Calculated properties

## trigonal NiAl₂ (P3̄m1)
PBE results
volume: 13.8 Å³ per atom

## cubic ordered Sn₀.₅Ge₀.₅ (F4̄3m), under biaxial strain of -3% in the (001) plane
WC results
volume: 27.6 Å³ per atom

## TaWMoRh (F-43m)
vdW-DF-cx results
volume: 15.7 Å³ per atom

## TaNbMo (I4mm)
PBEsol results
volume: 16.7 Å³ per atom

## trigonal ordered ZnS₀.₅Te₀.₅ (P3m1), under biaxial strain of -1% in the (0001) plane
MACE-MPA-0+D3(BJ) (machine-learned potential) results
volume: 23.4 Å³ per atom

## rhombohedral NaNCO (R3m), under biaxial strain of +2% in the (112̄0) plane
r2SCAN results
volume: 14.1 Å³ per atom
measured: unstrained NaNCO (R3m): volume = 13.93 Å³/atom (diffraction)

## HfZrSi2O8 (I-4m2)
LDA results
volume: 10.6 Å³ per atom

## B1 rubidium fluoride
PBEsol results
volume: 22.0 Å³ per atom
measured: volume = 22.43 Å³/atom (diffraction)

## ZrIr2Zn (Fm-3m)
r2SCAN+rVV10 results
volume: 15.6 Å³ per atom

## gallium phosphide
GFN1-xTB (tight binding) results
volume: 22.5 Å³ per atom
measured: volume = 20.24 Å³/atom (diffraction)

## rutile magnesium fluoride, ε_[001] = +1%, uniaxial
PBEsol+D3 results
volume: 11.1 Å³ per atom
measured: unstrained MgF2 (P42/mnm): volume = 10.88 Å³/atom (diffraction)

## LaZn5 (P6/mmm)
PET-MAD-S 1.6 (machine-learned potential) results
volume: 17.7 Å³ per atom
measured: volume = 18.36 Å³/atom (296 K, diffraction)

## α-titanium
r2SCAN results
volume: 17.3 Å³ per atom
measured: volume = 17.66 Å³/atom (diffraction)

## cadmium telluride, at 4.5 GPa
PET-OMat-S (machine-learned potential) results
volume: 32.9 Å³ per atom
measured: CdTe (F-43m) at ambient pressure: volume = 34.01 Å³/atom (diffraction)

## trigonal MoTaCN (P3m1)
PBEsol results
volume: 10.3 Å³ per atom

## Pt2Si (I4/mmm), at 2 GPa
PBEsol results
volume: 15.2 Å³ per atom
measured: Pt2Si (I4/mmm) at ambient pressure: volume = 15.49 Å³/atom (diffraction)

## tetragonal yttrium tantalate (I4₁/amd)
PBEsol results
volume: 14.5 Å³ per atom
measured: YTaO4 (P2/c): volume = 12.25 Å³/atom (diffraction)

## tetragonal TiGa₂ (I4/mmm)
r2SCAN results
volume: 16.0 Å³ per atom

## T2-MgAl2C2 (P-3m1)
PBE results
volume: 11.6 Å³ per atom
measured: volume = 11.49 Å³/atom (298 K, diffraction)

## trigonal HfSiC₂ (P3m1)
PBEsol results
volume: 13.0 Å³ per atom

## WC-type niobium nitride, at 1.5 GPa
PET-OMat-S (machine-learned potential) results
volume: 11.1 Å³ per atom
measured: NbN (P-6m2) at ambient pressure: volume = 10.44 Å³/atom (diffraction)

## hcp zinc (P6₃/mmc), at 8 GPa
r2SCAN results
volume: 13.4 Å³ per atom
measured: Zn (P63/mmc) at ambient pressure: volume = 15.21 Å³/atom (diffraction)

## monoclinic YTaSe₄ (P2/c)
LDA results
volume: 23.5 Å³ per atom

## K (Im-3m), -1.6% biaxial strain in the (110) plane
PBE+D3(BJ) results
volume: 67.5 Å³ per atom
measured: unstrained K (Im-3m): volume = 71.77 Å³/atom (66 K, diffraction)

## RuO2 (P42/mnm), +1.5% biaxial strain in the (001) plane
PBE results
volume: 11.0 Å³ per atom
measured: unstrained RuO2 (P42/mnm): volume = 10.45 Å³/atom (diffraction)

## tetragonal TiWRuCu (P4mm)
PET-OMAD-S (machine-learned potential) results
volume: 14.1 Å³ per atom

## rhombohedral ordered AlP₀.₅As₀.₅ (R3̄m)
PBEsol results
volume: 17.0 Å³ per atom

## cubic YHg (Pm3̄m)
PBEsol results
remark: doubtful
volume: 24.6 Å³ per atom
measured: volume = 24.96 Å³/atom (diffraction)

## L10 PdPt
PET-OMAD-S (machine-learned potential) results
volume: 14.7 Å³ per atom

## alpha-quartz silica
LAK results
volume: 12.5 Å³ per atom
measured: volume = 12.54 Å³/atom (diffraction)

## damiaoite (PtIn₂)
PBEsol results
volume: 21.6 Å³ per atom
measured: volume = 21.37 Å³/atom (diffraction)

## L12 YPt₃ (Pm3̄m), under biaxial strain of +2% in the (001) plane
PET-OMAD-S (machine-learned potential) results
volume: 17.0 Å³ per atom
measured: unstrained YPt3 (Pm-3m): volume = 16.84 Å³/atom (diffraction)